DFT results

| Formula | Space group | Case | Theory | Remark | Result | lab value |
|---|---|---|---|---|---|---|
| Ca2MnNi4As3 | #115 | - | SOGGA11 | not the ground state | density of states within about 0.4 eV of the Fermi level 0.708 states/eV per atom; spin polarisation near the Fermi level 4.01 %; largest spin moment on one atom 3.350 μB | - |
| PtCu3 | I4/mmm | Li substituting for Cu (site 2 of 2), 1 in 24 | r2SCAN | - | lattice constant a 3.726 Å; lattice constant c 7.216 Å; mean distance from the doped site to its 12 nearest neighbours 2.610 Å; change in volume per atom -0.077 % | - |
| gray tin (elemental tin) | - | Ca substitutional (Ca_Sn), 1 of 32 replaced | PBEsol | - | substitution energy 0.95 eV | - |
| Rb2VCl5Br | #107 | neutral vacant Br site (Va_Br), calculated in a cell of 36 atoms | r2SCAN | - | spin polarisation near the Fermi level 99.87 %; net spin moment of the cell 5 μB | - |
| WMoS3Se | - | neutral vacant S site (Va_S) (site 3 of 3) in a sheet, relative to the pure elements, supercell of 36 atoms | PBEsol | - | formation energy 3.19 eV | - |
| ScSb3Se4Te2 | #6 | - | HSE06+D3 | - | mean spacing of the layers 9.877 Å | - |
| RbLaS2 | #166 | - | r2SCAN0 | - | computed widest gap near the Fermi level 4.596 eV; computed gap between filled and empty levels 4.596 eV | RbLaS2 (R-3m): band gap = 3.84 eV (doped, band edge in photoluminescence excitation) |
| Mg2Ir3Zn3 | #38 | (010) face, 5.9 Å thick layer | r2SCAN+SOC | - | density of states within about 0.2 eV of the Fermi level 0.671 states/eV per atom | - |
| Ba5Ta4O15 | P-3m1 | P substituting for O (site 1 of 3), 1 in 15 | r2SCAN | doubtful | net spin moment of the cell 0.375 μB; largest spin moment on one atom 0.186 μB | - |
| Nb4Mo5 | #139 | Hf incorporated on the Nb sublattice (Hf_Nb), 1 of 12 replaced | r2SCAN | - | lattice constant a 9.673 Å; lattice constant c 3.205 Å; mean distance from the doped site to its 14 nearest neighbours 3.009 Å; change in volume per atom 0.552 % | - |
| 6R-tantalum(IV) selenide | #160 | Hf incorporated on the Ta sublattice (Hf_Ta) (site 2 of 2), with 12.5% hafnium | r2SCAN+rVV10 | - | lattice constant a 3.496 Å; lattice constant c 38.09 Å; mean distance from the doped site to its 6 nearest neighbours 2.651 Å; change in volume per atom 1.902 % | - |
| Sn3Se2S4 | #2 | 2D sheet, 2 layers thick | HSE06@PBE | - | electron affinity 4.99 eV | - |
| α-PbO2 | Pbcn | Al substituting for Pb, 1 in 8 | LDA | doubtful: it includes the strain energy of another functional's geometry | substitution energy -3.45 eV | - |
| Ir4Sn3Pb | #44 | - | MACE-MPA-0 (machine-learned potential) | - | bulk modulus 157 GPa | - |
| Mg3N2 (trimagnesium dinitride) | #194 | C incorporated on the N sublattice (C_N) (5-fold site), 1 of 28 replaced | HSE06 | doubtful | computed widest gap near the Fermi level 1.147 eV | undoped Mg3N2 (anti-bixbyite, Ia-3): band gap = 2.8 eV |
| AgSn2Bi | #63 | - | r2SCAN-L | doubtful: it includes the strain energy of another functional's geometry | formation energy 0.16 eV per atom | - |